Formula, Symmetry, Case, Theory, Result, expt.
Ta3B2S, P6_3/mmc, -, PBEsol, length of lattice vector a 3.296 Å; lattice constant c 16.67 Å; density ρ 12.64 g/cc; mean NN distance 2.294 Å, -
gahnite (ZnAl2O4), -, -, r2SCAN, length of lattice vector a 8.079 Å; density ρ 4.619 g/cc; mean NN distance 1.917 Å; mean Al–neighbor distance (6 nearest neighbors) 1.912 Å, "a = 8.085 Å (gahnite, spinel, 299 K, X-ray diffraction), density = 4.55 g/cm³ (gahnite, specific gravity of mineral)"
HIrS2, P3m1, -, HSE06, length of lattice vector a 3.617 Å; lattice constant c 5.718 Å; density ρ 6.598 g/cc; mean NN distance 1.860 Å, -
Zr4SnGe, Imma, -, r2SCAN, length of lattice vector a 5.720 Å; length of lattice vector b 5.744 Å; lattice constant c 15.79 Å; density ρ 7.121 g/cc; mean NN distance 2.862 Å, -
Li2Ba2ZrS5, C2/m, -0.5% (001) biaxial strain, r2SCAN, length of lattice vector a 13.59 Å; length of lattice vector b 4.008 Å; lattice constant c 9.727 Å; density ρ 3.839 g/cc; mean NN distance 2.549 Å; shortest Zr–neighbor distance in the first coordination shell 2.535 Å, -
ZnAl2Se4, I-42m, +1% biaxial strain in the (110) plane, HSE06, length of lattice vector a 5.471 Å; lattice constant c 11.50 Å; density ρ 4.200 g/cc; mean NN distance 2.424 Å; shortest Zn–neighbor distance in the first coordination shell 2.479 Å; longest Zn–neighbour distance in the first coordination sphere 2.481 Å, "unstrained ZnAl2Se4 (I-4): density = 4.37 g/cm³ (direct experimental density, not x-ray)"
Ra2LaBiO6, R-3, -, PBEsol, length of lattice vector a 6.276 Å; lattice constant c 15.19 Å; density ρ 8.613 g/cc; mean NN distance 2.285 Å, -
rock-salt NaBr, Fm-3m, -, PBEsol, length of lattice vector a 5.931 Å; density ρ 3.276 g/cc; mean NN distance 2.965 Å; mean Na–neighbor distance (6 nearest neighbors) 2.965 Å, "a = 5.97 Å (rock-salt, 298 K), density = 3.2 g/cm³ (cubic, 298 K)"
In3AlS6, Cm, P = 2 GPa, HSE06+D3, length of lattice vector a 6.523 Å; length of lattice vector b 3.725 Å; lattice constant c 17.81 Å; density ρ 4.357 g/cc; mean NN distance 2.408 Å; shortest S–neighbor distance in the first coordination shell 2.166 Å, -
Al5AsSb4, I-4, -, r2SCAN, length of lattice vector a 9.610 Å; lattice constant c 6.081 Å; density ρ 4.121 g/cc; mean NN distance 2.576 Å; shortest Sb–neighbor distance in the first coordination shell 2.664 Å; longest Sb–neighbour distance in the first coordination sphere 2.678 Å, -
RuZr, R-3m, -, r2SCAN, length of lattice vector a 4.610 Å; lattice constant c 5.652 Å; density ρ 9.209 g/cc; mean NN distance 2.823 Å; mean Zr–neighbor distance (8 nearest neighbors) 2.824 Å, -
Sr2Ca2SbBiO, I4mm, -2% uniaxial strain parallel to [001], r2SCAN, length of lattice vector a 4.830 Å; lattice constant c 16.74 Å; density ρ 5.120 g/cc; mean NN distance 2.764 Å; shortest Sb–neighbor distance in the first coordination shell 3.278 Å; longest Sb–neighbour distance in the first coordination sphere 3.451 Å, -
Ba3Lu4O9, R3, -, r2SCAN, length of lattice vector a 5.999 Å; lattice constant c 24.87 Å; density ρ 8.072 g/cc; mean NN distance 2.270 Å; mean Ba–neighbor distance (3 nearest neighbors) 2.720 Å, "a = 6.03, c = 24.753 Å (diffraction)"
V4Mo, R-3m, P = 4 GPa, r2SCAN, length of lattice vector a 4.228 Å; lattice constant c 13.02 Å; density ρ 7.408 g/cc; mean NN distance 2.564 Å; shortest V–neighbor distance in the first coordination shell 2.549 Å; longest V–neighbour distance in the first coordination sphere 3.027 Å, -
Al2WO6, P-31m, -, r2SCAN, length of lattice vector a 4.755 Å; lattice constant c 4.274 Å; density ρ 6.623 g/cc; mean NN distance 1.897 Å; shortest W–neighbor distance in the first coordination shell 1.926 Å; longest W–neighbour distance in the first coordination sphere 1.926 Å, -
TaWS3Te, P3m1, -, r2SCAN+D3(BJ), length of lattice vector a 3.334 Å; lattice constant c 12.64 Å; density ρ 8.030 g/cc; mean NN distance 2.490 Å; shortest Ta–neighbor distance in the first coordination shell 2.466 Å; longest Ta–neighbour distance in the first coordination sphere 2.471 Å, -
TiSi4C5, I-4, +1.2% (001) biaxial strain, r2SCAN, length of lattice vector a 7.080 Å; lattice constant c 4.398 Å; density ρ 3.319 g/cc; mean NN distance 1.912 Å; shortest C–neighbor distance in the first coordination shell 1.895 Å; longest C–neighbour distance in the first coordination sphere 2.037 Å, -
RbClF, I4/mmm, -, r2SCAN, length of lattice vector a 3.981 Å; lattice constant c 18.72 Å; density ρ 3.133 g/cc; mean NN distance 2.420 Å; mean Rb–neighbor distance (5 nearest neighbors) 2.817 Å, -
CuAgAl2C2O2Cl8, P1, +0.75% uniaxial strain parallel to [010], r2SCAN+D3(BJ), length of lattice vector a 6.857 Å; length of lattice vector b 7.028 Å; lattice constant c 8.528 Å; density ρ 2.471 g/cc; mean NN distance 1.863 Å; shortest O–neighbor distance in the first coordination shell 1.124 Å, -
scheelite-type CaWO4, -, -, r2SCAN, length of lattice vector a 5.243 Å; lattice constant c 11.34 Å; density ρ 6.135 g/cc; mean NN distance 1.897 Å, "a = 5.243, c = 11.376 Å (scheelite, single crystal, single-crystal X-ray diffraction), density = 6.06 g/cm³ (scheelite, 298 K)"
LaBiAl2O6, Imm2, -, HSE06, length of lattice vector a 5.365 Å; length of lattice vector b 7.522 Å; lattice constant c 5.417 Å; density ρ 7.564 g/cc; mean NN distance 1.976 Å; shortest Bi–neighbor distance in the first coordination shell 2.342 Å, -
SrRhSn, P4/nmm, -, r2SCAN, length of lattice vector a 4.546 Å; lattice constant c 7.502 Å; density ρ 6.623 g/cc; mean NN distance 2.878 Å, -
CdHgZn2Se4, P3m1, P = 6 GPa, HSE06, length of lattice vector a 4.039 Å; lattice constant c 13.52 Å; density ρ 6.606 g/cc; mean NN distance 2.466 Å; shortest Cd–neighbor distance in the first coordination shell 2.552 Å; longest Cd–neighbour distance in the first coordination sphere 2.558 Å, -
CaZr2TeO8, Cmmm, +1.5% (001) biaxial strain, HSE06, length of lattice vector a 6.844 Å; length of lattice vector b 6.979 Å; lattice constant c 6.526 Å; density ρ 5.094 g/cc; mean NN distance 1.989 Å; shortest Te–neighbor distance in the first coordination shell 1.914 Å, -